Within r²SCAN+D3(BJ), In4Se3S (space group Imm2) is found to have a unit-cell edge length a of 3.984 angstrom, a unit-cell parameter b of 33.52 angstrom and a cell length c of 6.898 angstrom.
S2 Se4 Zr3 (space group R3, no. 146) was studied in r²SCAN+D3(BJ), where its unit-cell edge length a equals 6.488 angstrom, its cell length c equals 18.24 angstrom, its density ρ equals 4.897 g/cm³, its mean NN distance equals 2.617 angstrom and its mean interatomic distance between selenium and its 3 nearest neighbouring atoms equals 2.691 angstrom.
Within r²SCAN, Au1 Bi1 Cs2 (space group Cmcm, no. 63) is found to have a unit-cell edge length a of 11.93 angstrom, a unit-cell parameter b of 8.015 angstrom, a cell length c of 7.478 angstrom, a density ρ of 6.239 g/cm³, a mean NN distance of 3.208 angstrom and a mean interatomic distance between gold and its 2 nearest neighbouring atoms of 2.750 angstrom.
A substitutional N impurity at the O site (N_O) (4-fold site) in bilayer nickelate La326 (1 of 18 replaced) was studied in r²SCAN, where its unit-cell edge length a equals 3.990 angstrom, its cell length c equals 19.41 angstrom, its avg. dopant–NN distance (4 neighbors) equals 2.326 angstrom and its ΔV_atom/V_atom equals 2.246 %.
As measured, Cd2 Pr1 (P6/mmm) has a = 5.045, c = 3.446 Å (powder X-ray diffraction). Cd2 Pr1 (space group P6/mmm, no. 191) was studied in GGA-PBEsol, where its unit-cell edge length a equals 5.103 angstrom, its cell length c equals 3.065 angstrom, its density ρ equals 8.788 g/cm³, its mean NN distance equals 2.986 angstrom and its shortest interatomic distance equals 2.946 angstrom.
In the lab, In1 Ni3 (P63/mmc) shows a = 5.332, c = 4.234 Å (γ, D0_19). Within GGA-PBEsol, In1 Ni3 (space group P63/mmc, no. 194) is found to have a unit-cell edge length a of 5.266 angstrom and a cell length c of 4.164 angstrom.
A substitutional Pt impurity at the Zn site (Pt_Zn) in stannite-type copper zinc germanium sulfide (1 of 4 replaced) was studied in r²SCAN, where its unit-cell edge length a equals 5.299 angstrom, its cell length c equals 10.57 angstrom, its avg. dopant–NN distance (4 neighbors) equals 2.347 angstrom and its ΔV_atom/V_atom equals 0.166 %.
Zr substituting for Ti in Ti2Co3Ni (space group R-3m) (1 in 8) was studied in r²SCAN (remark: doubtful: the cells may be in different spin or electronic states, so their differences needn't come from the stated change), where its unit-cell edge length a equals 4.683 angstrom, its cell length c equals 12.01 angstrom, its avg. dopant–NN distance (16 neighbors) equals 2.859 angstrom and its ΔV_atom/V_atom equals 6.004 %.
ordered Sn0.25Ge0.75Se0.5Te0.5 (space group Pm, no. 6) was studied in GGA-PBEsol, where its unit-cell edge length a equals 4.191 angstrom, its unit-cell parameter b equals 4.104 angstrom and its cell length c equals 11.84 angstrom.
Within r²SCAN, a substitutional Pb impurity at the Sn site (Pb_Sn) in Cu2 Mg1 Se4 Sn1 (space group I-4, no. 82) (1 of 4 replaced) is found to have a unit-cell edge length a of 5.777 angstrom, a cell length c of 11.62 angstrom, an avg. dopant–NN distance (4 neighbors) of 2.712 angstrom and a ΔV_atom/V_atom of 0.933 %.
Within r²SCAN, a substitutional Pd impurity at the Mo site (Pd_Mo) in A15 Mo3Al (1 of 24 replaced) is found to have a unit-cell edge length a of 4.948 angstrom, an avg. dopant–NN distance (14 neighbors) of 2.894 angstrom and a ΔV_atom/V_atom of 0.140 %.
A substitutional Ca impurity at the Zr site (Ca_Zr) in barium zirconate (space group I4/mcm, no. 140) (25% Ca substitution) was studied in r²SCAN, where its unit-cell edge length a equals 5.993 angstrom, its cell length c equals 8.590 angstrom, its avg. dopant–NN distance (6 neighbors) equals 2.278 angstrom and its ΔV_atom/V_atom equals 3.743 %.
Within r²SCAN+D3(BJ), a substitutional Bi impurity at the Te site (Bi_Te) (5-fold site) in beta-tellurium monoiodide (1 of 12 replaced) is found to have a unit-cell edge length a of 15.71 angstrom, a unit-cell parameter b of 4.227 angstrom, a cell length c of 12.24 angstrom, an avg. dopant–NN distance (5 neighbors) of 3.169 angstrom and a ΔV_atom/V_atom of 0.168 %.
Within r²SCAN, a substitutional In impurity at the Bi site (In_Bi) in rhombohedral double perovskite Ba2BiTaO6 (1 of 4 replaced) is found to have a unit-cell edge length a of 6.032 angstrom, a cell length c of 14.66 angstrom, an avg. dopant–NN distance (6 neighbors) of 2.222 angstrom and a ΔV_atom/V_atom of -2.417 %.
Within HSE, a substitutional Hf impurity at the Al site (Hf_Al) in silver aluminum telluride (space group I-42d, no. 122) (1 of 10 replaced) is found to have a unit-cell edge length a of 6.385 angstrom, a cell length c of 12.24 angstrom, an avg. dopant–NN distance (4 neighbors) of 2.777 angstrom and a ΔV_atom/V_atom of 1.180 %.
A substitutional Zn impurity at the Cu site (Zn_Cu) in Bi1 Cs4 Cu2 Sb1 (space group Amm2, no. 38) (25% Zn substitution) was studied in r²SCAN, where its unit-cell edge length a equals 6.818 angstrom, its unit-cell parameter b equals 11.90 angstrom, its cell length c equals 8.288 angstrom, its avg. dopant–NN distance (2 neighbors) equals 2.556 angstrom and its ΔV_atom/V_atom equals 1.115 %.
Within r²SCAN, a substitutional Ge impurity at the Sb site (Ge_Sb) (site 2 of 3) in Al2 Ga5 P4 Sb3 (space group Cm, no. 8) (1 of 9 replaced) is found to have a unit-cell edge length a of 6.991 angstrom, a unit-cell parameter b of 4.036 angstrom, a cell length c of 23.54 angstrom, an avg. dopant–NN distance (4 neighbors) of 2.412 angstrom and a ΔV_atom/V_atom of -1.467 %.
When Cd1 Cr1 F6 (R-3) is measured, a = 5.14, c = 14.075 Å (diffraction). Within r²SCAN, Cd1 Cr1 F6 (space group R-3, no. 148) is found to have a unit-cell edge length a of 5.119 angstrom and a cell length c of 14.08 angstrom.
Al6 Pt1 Sr1 (space group P4/mmm, no. 123) was studied in r²SCAN, where its unit-cell edge length a equals 4.335 angstrom and its cell length c equals 8.500 angstrom.
In the lab, Rb2KNiF6 (Fm-3m) shows a = 8.73 Å (powder). Rb2KNiF6 (space group Fm-3m) was studied in r²SCAN, where its unit-cell edge length a equals 8.715 angstrom.
Within r²SCAN, Co1 Rh3 (space group P63/mmc, no. 194) is found to have a unit-cell edge length a of 5.339 angstrom and a cell length c of 4.288 angstrom.
A substitutional vanadium impurity at the Sc site (12-fold site) in C1 Sc4 Se3 (space group Cmmm, no. 65) (1 of 16 replaced) was studied in r²SCAN, where its unit-cell edge length a equals 7.562 angstrom, its unit-cell parameter b equals 10.62 angstrom, its cell length c equals 3.648 angstrom, its average distance from the dopant atom to the nearest neighboring atom equals 2.187 angstrom and its ΔV_atom/V_atom equals -0.814 %.
TaNbMo2P4 (space group P3m1) was studied in GGA-PBEsol, where its unit-cell edge length a equals 3.241 angstrom and its cell length c equals 26.04 angstrom.
As substituting for S in Cu2SnSSe2 (space group Cm) (1 in 6) was studied in GGA-PBEsol, where its unit-cell edge length a equals 6.782 angstrom, its unit-cell parameter b equals 11.80 angstrom, its cell length c equals 6.525 angstrom, its avg. dopant–NN distance (2 neighbors) equals 2.320 angstrom and its ΔV_atom/V_atom equals 0.443 %.
Within r²SCAN, Cu1 Mg3 Sr1 (space group P21/m, no. 11) is found to have a unit-cell edge length a of 5.835 angstrom, a unit-cell parameter b of 6.094 angstrom, a cell length c of 7.503 angstrom, a density ρ of 3.016 g/cm³, a mean NN distance of 2.825 angstrom and an angle between the a and c axes of the conventional cell of 112.4 deg.
As measured, Ce1 Ir1 Sn1 (P-62m) has a = 7.438, c = 4.076 Å. Within GGA-PBEsol, Ce1 Ir1 Sn1 (space group P-62m, no. 189) is found to have a unit-cell edge length a of 7.388 angstrom and a cell length c of 4.034 angstrom.
Within GGA-PBEsol, Na1 P3 Zn4 (space group C2/m, no. 12) is found to have a unit-cell edge length a of 6.882 angstrom, a unit-cell parameter b of 3.976 angstrom, a cell length c of 10.81 angstrom, a density ρ of 4.336 g/cm³, a mean NN distance of 2.443 angstrom and a mean interatomic distance between zinc and its 3 nearest neighbouring atoms of 2.396 angstrom.
Within r²SCAN, a substitutional S impurity at the As site (S_As) (site 2 of 2) in ordered AlAs0.8Sb0.2 (space group Cm, no. 8) (1 of 12 replaced) is found to have a unit-cell edge length a of 7.065 angstrom, a unit-cell parameter b of 20.32 angstrom, a cell length c of 4.078 angstrom, an avg. dopant–NN distance (4 neighbors) of 2.475 angstrom and a ΔV_atom/V_atom of -1.035 %.
Within r²SCAN, Au1 Mg1 Zn2 (space group I4/mmm, no. 139) is found to have a unit-cell edge length a of 4.046 angstrom and a cell length c of 7.656 angstrom.
Within r²SCAN, Fe substituting for Pd in TiPd2 (space group I4/mmm) (1 in 18) is found to have a unit-cell edge length a of 3.240 angstrom, a cell length c of 8.669 angstrom, an avg. dopant–NN distance (14 neighbors) of 2.870 angstrom and a ΔV_atom/V_atom of -0.358 %.
Within GGA-PBEsol, a substitutional Ti impurity at the vanadium site (Ti_V) in B6 Mo1 V2 (space group P6/mmm, no. 191) (1 of 6 replaced) is found to have a unit-cell edge length a of 5.228 angstrom, a cell length c of 3.069 angstrom, an avg. dopant–NN distance (12 neighbors) of 2.324 angstrom and a ΔV_atom/V_atom of 0.799 %.
Zr substituting for Ti in Hf2TiO6 (space group P42/mnm) (1 in 4) was studied in r²SCAN, where its unit-cell edge length a equals 4.780 angstrom, its cell length c equals 9.476 angstrom, its avg. dopant–NN distance (6 neighbors) equals 2.084 angstrom and its ΔV_atom/V_atom equals 1.835 %.